Simulation summary

2H-tungsten(IV) selenide (P6_3/mmc) / r²SCAN+rVV10 / mean atomic volume 20.7 Å³/atom [experimental value: volume = 20.15 Å³/atom (diffraction)]
In2GaAlO6 (R3) / PBE / wavenumber of the lowest-lying optical phonon at the Brillouin zone centre (negative if imaginary) 127.0 1/cm
Pt3NiS4 (R3m) / PBE / calculated band-gap energy 0.00 eV
Pb2HfTiO6 (R3m) / LDA / electron effective mass 1.19 m0
tungsten dioxydifluoride (WO2F2) (Pmc2_1), (100) in-plane biaxial strain of -1% / rev-vdW-DF2 (remark: doubtful) / maximum distance from W to its first-shell neighbors 2.075 Å / strain perpendicular to the (100) plane 0.381 %
LaYIn2O6 (P3m1), P = 9 GPa / PBEsol / directionally averaged hole effective mass (harmonic mean) 3.677 m0
Zn7HgSe6Te2 (Amm2) / PET-OMAD-S (machine-learned potential) (remark: without LO-TO splitting) / highest phonon wavenumber at q = 0 (without LO–TO splitting) 224 1/cm
MgHgZnO3 (P3m1) / revPBE / calculated band-gap energy 0.00 eV